DFT results

PBEsol gives a (110) slab of Co2AlSi (thickness ≈ 8 Å, indices referred to the ordered cell, Zn substituted for the outermost Al) a calculated bandgap of 0.00 eV.

HSE03 gives an orthorhombic Pd2Al(001) slab in Pnma (d_slab = 7.8 Å) a calculated bandgap of 0.00 eV.

WC predicts that tetragonal MgSc3Ru2 in P4/mmm has a calculated bandgap of 0.00 eV.

HSE06 predicts that a hexagonal IrCo2Ni(11-20) slab in P-6m2 (d_slab = 5.2 Å) has a calculated bandgap of 0.00 eV.

N12 gives tetragonal Zr4FeGa in P4/mcc a calculated bandgap of 0.00 eV.

HSE06 predicts that an orthorhombic VW2GeSi5(010) slab in Fmm2 (d_slab = 6.8 Å) has a calculated bandgap of 0.00 eV.

HISS gives a tetragonal Sc5ZrAu4(110) slab in P4/mmm (d_slab = 7.0 Å) a calculated bandgap of 0.00 eV.

HSE06 predicts that a monoclinic Rb2WF4Cl2(010) slab in C2/m (d_slab = 6.2 Å) has a calculated bandgap of 1.51 eV.

r2SCAN gives a monoclinic Mg2Zn3S4Se(010) slab in Cm (d_slab = 7.8 Å) a calculated bandgap of 3.25 eV.

HSE06 gives cubic V12AlSn3 in Fm-3 a calculated bandgap of 0.00 eV.

Experimentally, bulk PbHfO3 (perovskite, Pbam) has a band gap of 3.4 eV (optical measurement). BEEF-vdW gives a monoclinic PbHfO3(110) slab in C2/m (d_slab = 14.9 Å) a calculated bandgap of 2.67 eV.

HSE06 gives the (11-20) surface of HfTiNbN3 in P3m1 (9.3 Å film) a calculated bandgap of 0.00 eV.

In the lab, bulk HfTe5 (Cmcm) shows a band gap of 0.01 eV (single crystal, 15 K, ARPES). N12-SX predicts that an atomically thin sheet of monoclinic HfTe5 in Cm (1 monolayer) has a calculated bandgap of 0.79 eV.

LDA predicts that rhombohedral Sr8SnPbO12 in R-3 has a calculated bandgap of 2.60 eV.

WC gives Cd3Zn2Te4Se in Cm a calculated bandgap of 0.69 eV.

HSE06 gives cubic FrKScAgCl6 in F-43m a calculated bandgap of 4.96 eV.

PBEsol predicts that orthorhombic InBi in Pmmn has a calculated bandgap of 0.00 eV.

HSE06 predicts that the (010) surface of ZnInGeAs3 in Cm (4.1 Å film) has a calculated bandgap of 1.86 eV.

Measurements on bulk GeO2 (rutile, P42/mnm) find a band gap of 4.68 eV (10 K, optical absorption). HISS gives a monoclinic GeO2(001) slab in C2/m (d_slab = 19.6 Å) a calculated bandgap of 5.61 eV.

r2SCAN predicts that PtAl2In2Ga in P-4m2 has a calculated bandgap of 0.00 eV.

In experiments on bulk LiYF4 (I41/a), the optical gap is 10.7 eV (single crystal, reflection spectra). GW (G₀W₀@r2SCAN) predicts that a scheelite LiYF4(001) slab (d_slab = 10.7 Å) (remark: doubtful) has a calculated bandgap of 11.21 eV.

r2SCAN+SOC predicts that an orthorhombic HfZr2N(010) slab in Immm (d_slab = 4.4 Å) has a calculated bandgap of 0.00 eV.

HSE06 gives the (010) surface of TaNbWSi6 in Fmm2 (8.0 Å film) a calculated bandgap of 0.00 eV.

HISS predicts that the (101) surface of YHf2Rh3 in P4/mmm (9.2 Å film) has a calculated bandgap of 0.00 eV.